DFT results

| Crystal | Space group | System | Functional | Remark | Result | experiment |
|---|---|---|---|---|---|---|
| tetragonal AlVAsO(1 1 0) surface | P4/nmm | terminated by half a plane of AlAs, with VO beneath | DFT (r2SCAN) | - | Al surface-atom displacement along the outward normal, referenced to the slab center -0.71 Å; As surface-atom displacement along the outward normal, referenced to the slab center 0.53 Å | - |
| tetragonal Er2Ge2O7 | P41212 | nitrogen-on-oxygen substitution (N(O)), 8b site (0.06, 0.66, 0.18), under growth conditions most favorable to the defect | r2SCAN with HSE06 band edges | - | defect formation enthalpy with the Fermi energy at midgap 3.00 eV | - |
| SrMgF4 | Cmc21 | Li on Mg's site | r2SCAN with HSE06 band edges | further charges may be stable | (0/-) charge transition level above the VBM 2.84 eV; (0/-) charge transition level below the CBM 6.28 eV | - |
| orthorhombic AuLaBaSeS2 | Cmcm | barium vacancy (V(Ba)) | r2SCAN+rVV10 with HSE06 band edges | - | unpaired-spin count for q = -1 1; unpaired-spin count for q = -2 0.00 | - |
| orthorhombic PN2H | P212121 | - | DFT (r2SCAN) | - | volume per atom 9.7 Å^3/atom | - |
| monoclinic TaLi5O5 | C2/m | tantalum vacancy (V(Ta)) | r2SCAN with HSE06 band edges | further charges may be stable | PL FWHM (300 K, hole capture, initial charge -3) 0.66 eV | - |
| tetragonal BeZn3Te4 | I-42m | promethium-on-zinc substitution (Pm(Zn)), 2a site (0, 0, 0), most favorable growth conditions for the defect | r2SCAN+rVV10 with HSE06 band edges | - | defect formation enthalpy with the Fermi energy at midgap 2.36 eV | - |
| orthorhombic PtF4 | Fdd2 | - | DFT (r2SCAN) | - | volume per atom 12.8 Å^3/atom | volume = 12.71 Å³/atom (293 K, diffraction) |
| orthorhombic InCuS2(0 1 0) surface | Pna21 | S-terminated, with CuIn beneath, from the bulk band edges | hybrid DFT (HSE06) | - | E_vac − E_CBM 4.46 eV | InCuS2 (chalcopyrite, I-42d): electron affinity = 4.04 eV |
| tetragonal ZrO2 | - | oxygen-vacancy-assisted migration of oxygen-site fluorine, q=+3 | hybrid DFT (HSE06) | The guest and the vacancy have formal charges of one sign, so they may repel, and be kept together only by the definition; this method missed its lab check | E_m in the (0 0 1) plane 0.58 eV | - |
| rhombohedral Ga4CdAs4S | R3m | cadmium vacancy (V(Cd)) | hybrid DFT (HSE06) | further charges may be stable | (-/2-) charge transition level above the VBM 0.53 eV; (-/2-) charge transition level below the CBM 0.71 eV | - |
| rock-salt TaC | Fm-3m | interstitial nitrogen diffusion | DFT (r2SCAN) | - | migration barrier in all three dimensions 1.05 eV | - |
| cubic SnNiTh(1 1 0) surface | F-43m | SnNiTh-terminated, with SnNiTh beneath, from the bulk band edges | DFT (r2SCAN) | - | ionization energy 3.77 eV | - |
| triclinic Ca2BaGe3O9(0 1 -1) surface | P-1 | terminated by 2 O, with CaO beneath | DFT (r2SCAN) | - | height of occupied surface states above the valence-band maximum (VBM) 0.15 eV; mean in-plane tensile surface stress 0.4 N/m | - |
| chalcopyrite ZnSiSb2 | - | aluminum-on-zinc substitution (Al(Zn)), at the allowed chemical potentials that minimize its formation energy | r2SCAN+rVV10 with HSE06 band edges | - | defect formation enthalpy with the Fermi energy at midgap 0.80 eV | - |
| brownmillerite GaScSr2O5 | - | magnesium-on-gallium substitution (Mg(Ga)) | r2SCAN with HSE06 band edges | further charges may be stable | zero-phonon line for electron capture in charge state 0 3.79 eV; relaxation energy for electron capture in charge state 0 1.12 eV; mean phonon energy ħω for electron capture at q = 0 51 meV; lower bound on the Huang–Rhys factor S for electron capture in charge state 0 21.8; classical CC-diagram barrier to nonradiative electron trapping by a defect of charge 0 1.60 eV; luminescence band maximum for radiative capture of an electron by the defect with charge 0 2.68 eV | - |